DFT results

compound, space group, system, theory, remark, result, measured
trigonal Mg3Ni4Al2, P-3m1, -, r²SCAN, -, root-mean-square Fermi velocity 5.29 10⁵ m/s; plasma frequency along a 5.03 eV; plasma frequency along b 5.03 eV; plasma frequency along c 3.35 eV, -
Th2S3-type titanium sesquioxide, -, -, DD-r2SCANH, -, theoretical band gap 0.57 eV, "Ti2O3 (corundum, R-3c): band gap 0.2 eV (optical conductivity)"
rhombohedral PbSb2Te4, R-3m, -, r2SCAN+rVV10, -, lattice thermal conductivity along a at 300 K by the Boltzmann equation in r2SCAN 1.31 W/(m K); lattice thermal conductivity along b at 300 K by the Boltzmann equation in r2SCAN 1.31 W/(m K); lattice thermal conductivity along c at 300 K by the Boltzmann equation in r2SCAN 0.56 W/(m K); free path beyond which half of the heat is carried at 300 K by the Boltzmann equation in r2SCAN 8.8 nm; mean lattice thermal conductivity with one isotope of each element at 300 K by the Boltzmann equation in r2SCAN 1.06 W/(m K); share of the heat-carrying phonons' scattering that is by four-phonon collisions at 300 K by the Boltzmann equation in r2SCAN 10.7 %, -
orthorhombic Ba2YCu2CoO7, Ima2, -, r²SCAN, -, theoretical band gap 0.00 eV, -
chalcopyrite CuGaTe2, I-42d, temperature: 300, r²SCAN, -, lattice thermal conductivity in its best direction at 300 K by the Boltzmann equation in r2SCAN 11.87 W/(m K); mean lattice thermal conductivity with one isotope of each element at 300 K by the Boltzmann equation in r2SCAN 12.09 W/(m K); share of the heat-carrying phonons' scattering that is by four-phonon collisions at 300 K by the Boltzmann equation in r2SCAN 15.0 %; free path beyond which half of the heat is carried at 300 K by the Boltzmann equation in r2SCAN 172.0 nm; lattice thermal conductivity along a at 300 K by the Boltzmann equation in r2SCAN 11.87 W/(m K); lattice thermal conductivity along b at 300 K by the Boltzmann equation in r2SCAN 11.87 W/(m K), "thermal conductivity 8 W/(m K) (polycrystal, 295 K, laser flash with Dulong-Petit heat capacity)"
honeycomb layered Na3Co2SbO6, -, -, r2SCAN+U+rVV10, -, shear modulus 69 GPa; Young's modulus 173 GPa, -
orthorhombic diiron carbide, Pnnm, (120) slab, r²SCAN, -, work function 4.78 eV, -
triclinic Re2SeS3, P-1, -, r2SCAN+rVV10, -, magnetic moment 0.00 μB/atom, -
HgPt2S3, P-3m1, -, HSE, -, theoretical band gap 0.00 eV, -
NiAs-type manganese antimonide, P6_3/mmc, (10-12) slab, r²SCAN, -, surface energy 0.70 J/m2, -
orpiment (arsenic(III) sulfide), -, (010) slab, r2SCAN+rVV10, -, surface energy 0.17 J/m2, -
tetragonal zinc cyanamide, I-42d, -, r²SCAN, -, density 3.34 g/cm³; energy above competing phases -132 meV/atom; cohesive energy 4.80 eV/atom, -
rhombohedral cadmium orthosilicate, R-3, -, r²SCAN, -, volume 14.2 Å³/atom, -
nickel(II) orthosilicate olivine, -, -, r²SCAN, -, shear modulus 80 GPa; Young's modulus 206 GPa, shear modulus 79.5 GPa (Brillouin spectroscopy)
chalcopyrite CdSnP2, I-42d, "temperature: 300, mass of: Cd, mass: 65.4", "Boltzmann equation in the hybrid HSE06, with Cd's mass set to 65.4", -, "share of the lattice thermal conductivity that is tunnelling between modes at 300 K by the Boltzmann equation in HSE06, with one element's mass changed 0.71 %; share of the heat-carrying phonons' scattering that is by four-phonon collisions at 300 K by the Boltzmann equation in HSE06, with one element's mass changed 16.9 %; free path beyond which half of the heat is carried at 300 K by the Boltzmann equation in HSE06, with one element's mass changed 421.4 nm; lattice thermal conductivity along a at 300 K by the Boltzmann equation in HSE06, with one element's mass changed 26.59 W/(m K); lattice thermal conductivity along b at 300 K by the Boltzmann equation in HSE06, with one element's mass changed 26.59 W/(m K); lattice thermal conductivity along c at 300 K by the Boltzmann equation in HSE06, with one element's mass changed 29.67 W/(m K)", -
trigonal GaSiO3, P-31m, -, r²SCAN, -, lattice thermal conductivity along a at 300 K by the Boltzmann equation in r2SCAN 49.70 W/(m K); lattice thermal conductivity along b at 300 K by the Boltzmann equation in r2SCAN 49.70 W/(m K); lattice thermal conductivity along c at 300 K by the Boltzmann equation in r2SCAN 30.01 W/(m K); free path beyond which half of the heat is carried at 300 K by the Boltzmann equation in r2SCAN 295.7 nm; mean lattice thermal conductivity with one isotope of each element at 300 K by the Boltzmann equation in r2SCAN 43.72 W/(m K); share of the heat-carrying phonons' scattering that is by four-phonon collisions at 300 K by the Boltzmann equation in r2SCAN 2.1 %, -
monoclinic Ti6BN3, P2_1/m, (10-1) slab, r²SCAN, -, surface energy 2.30 J/m2, -
rhombohedral Li3ScIn4, R-3m, (11-23) slab, r²SCAN, -, surface energy 0.82 J/m2, -
half-Heusler yttrium platinum bismuthide, -, (111) slab, r2SCAN+rVV10, -, surface energy 1.51 J/m2, -
LiV2N3, C2/m, -, r²SCAN, the magnetic order is undecided, largest atomic moment 0.33 μB; magnetisation 0.10 T; size of the spin polarisation at Fermi level 7 %, -
orthorhombic Hf2O, Pnnm, -, r²SCAN, -, density 13.55 g/cm³; energy above competing phases 51 meV/atom; cohesive energy 7.07 eV/atom; states at Fermi level 0.25 per eV per atom, -
chalcopyrite silver gallium telluride, -, -, "HSE06 with spin-orbit coupling where it matters, at 300 K", -, density-of-states mass of the holes in HSE06 0.34 mₑ; density-of-states mass of the electrons in HSE06 0.10 mₑ, -
triclinic FeC3O3S, P-1, -, r²SCAN, -, shear modulus 3 GPa; Young's modulus 7 GPa, -
rhombohedral Y2Mg3Zn3, R3m, (10-11) slab, r²SCAN, -, surface energy 1.17 J/m2, -
orthorhombic ZrNbO4F, P222_1, "temperature: 300, carriers: electrons, doping: 19", r²SCAN, -, "longitudinal modulus, as AMSET was given it 243 GPa", -
cubic ZnMnCr4S8, F-43m, -, r²SCAN, -, volume 18.1 Å³/atom, -
manganese(II) titanate-I, -, (01-12) slab, r²SCAN, -, surface energy 1.17 J/m2, -
α-As2Te3, C2/m, (100) surface, r2SCAN+rVV10, -, ionization potential 4.87 eV, -
Cu5V2O10, P21/c, -, "r2SCAN+U with independent particles and r2SCAN+U's gap, where absorption reaches 1 per μm", "by direct transitions alone, 0.44 eV above the indirect gap", photon energy at which absorption reaches 1 per μm 1.89 eV, -
rhombohedral NdCr3(BO3)4, R32, -, r2SCAN+U, -, shear modulus 72 GPa; Young's modulus 192 GPa, -
monoclinic MnZr2Se4, C2/m, -, HSE, -, theoretical band gap 0.00 eV, -
Ca3Al2O6, I4/mmm, -, PBE0, without LO-TO splitting, highest zone-center phonon 785 cm-1, -